1. CsCl-type LiAg [Pm-3m]: PW91 volume 15.9 Å³/atom; vs lab value: volume = 15.90 Å³/atom (diffraction)
2. TiSi2O6 [C2]: rigid-ion Morse (force field) volume 14.4 Å³/atom
3. RuSe2 [Pa-3]: DFT-PBE volume 18.7 Å³/atom; vs lab value: volume = 17.41 Å³/atom (diffraction)
4. rhombohedral Cr1 Ge1 Te3 [R3̄], biaxial ε_∥ = +2%, (0001) plane: SevenNet-l3i5+D3(BJ) (machine-learned potential) volume 27.2 Å³/atom; vs lab value: unstrained Cr1 Ge1 Te3 (R-3): volume = 27.36 Å³/atom (270 K, diffraction)
5. orthorhombic Co2 Ge3 Sc3 [Cmcm]: MACE-MPA-0 (machine-learned potential) volume 16.4 Å³/atom; vs lab value: volume = 16.76 Å³/atom (diffraction)
6. α-bismuth selenide, biaxial ε_∥ = +2%, (0001) plane: DFT (LDA) volume 27.5 Å³/atom; vs lab value: unstrained Bi2Se3 (R-3m): volume = 28.38 Å³/atom (diffraction)
7. rhombohedral Ga7 N4 P3 [R3m], uniaxial [0001] strain of +1%: DFT-PBEsol volume 14.9 Å³/atom
8. cubic Ag1 Cu2 In1 [F4̄3m]: DFT-PBE volume 16.1 Å³/atom
9. rhombohedral Al2 Hf1 N5 Zr2 [R3̄m]: vdW-DF-cx volume 10.6 Å³/atom
10. PbCdSe2 [Cm]: rev-vdW-DF2 volume 27.5 Å³/atom
11. hexagonal gallium nitride (GaN) [P6₃/mmc]: PET-OMAD-S (machine-learned potential) volume 9.6 Å³/atom; vs lab value: GaN (P63mc): volume = 11.52 Å³/atom (diffraction)
12. tetragonal Al2 Ni1 Ta1 [I4/mmm], 1.5 GPa: PET-OMAD-S (machine-learned potential) (remark: doubtful: it relaxed to a cell whose proportions differ from the given one's by over 8%) volume 14.5 Å³/atom
13. Hf5N5O2 [C2/m], +1.6% biaxial strain in the (001) plane: DFT-PBE volume 11.9 Å³/atom
14. trigonal In4 S1 Se2 Te1 [P3m1]: DFT (LDA) volume 28.5 Å³/atom
15. HfMoO5 [Pm], at 2.5 GPa: DFT-PBE volume 13.2 Å³/atom
16. tetragonal Ba1 Ca1 O6 Sn2 [P4/mmm]: DFT (LDA) volume 13.0 Å³/atom
17. tetragonal Cd5 S2 Se1 Te2 [I4̄m2]: Stillinger-Weber (force field) volume 28.8 Å³/atom
18. monoclinic B3 Co1 Ni2 [C2/m], 6 GPa: PET-OMat-S (machine-learned potential) volume 7.8 Å³/atom
19. orthorhombic Ag1 In1 S1 [Cmme]: DFT (LDA) volume 27.5 Å³/atom
20. tetragonal Fe1 Mn1 Pt2 [I4̄m2]: DFT-PBE (remark: not the ground state) volume 14.5 Å³/atom
21. Cu2ScAlO4 [P-6m2], -1.5% biaxial strain in the (11-20) plane: MACE-MPA-0 (machine-learned potential) volume 11.5 Å³/atom
22. orthorhombic O2 Pb1 S1 Ti1 [Amm2], 4 GPa: optB86b-vdW volume 15.1 Å³/atom
23. tetragonal Ga1 N4 Sc1 Y2 [P4mm]: DFT-PBEsol volume 12.6 Å³/atom
24. trigonal As2 Ga3 Sb1 [P3m1]: rSCAN volume 24.8 Å³/atom
25. t-zirconia, biaxial ε_∥ = -3%, (110) plane: rigid-ion Morse (force field) (remark: doubtful) volume 10.5 Å³/atom; vs lab value: unstrained ZrO2 (P42/nmc): volume = 11.13 Å³/atom (diffraction)
26. HfPtTe4 [P2/m]: rev-vdW-DF2 volume 29.5 Å³/atom
27. hexagonal As2 Ga3 P1 [P6₃mc], biaxial ε_∥ = +0.8%, (101̄0) plane: PET-MAD-S 1.6 (machine-learned potential) volume 22.2 Å³/atom
28. Sn2ZrTiO6 [P4mm]: SevenNet-l3i5 (machine-learned potential) volume 14.4 Å³/atom
29. zincblende SiGe [F4̄3m], 4 GPa: vdW-DF-C09 volume 20.8 Å³/atom
30. monoclinic Co2 Mn1 O8 P2 [P2₁/c]: PBE+U volume 11.9 Å³/atom
31. Mg2GeSiO6 [R3], -3.6% biaxial strain in the (0001) plane: rigid-ion Morse (force field) volume 9.1 Å³/atom
32. orthorhombic Ge1 Pd1 Pt1 Si1 Zr2 [Pmm2]: DFT-PBEsol volume 18.9 Å³/atom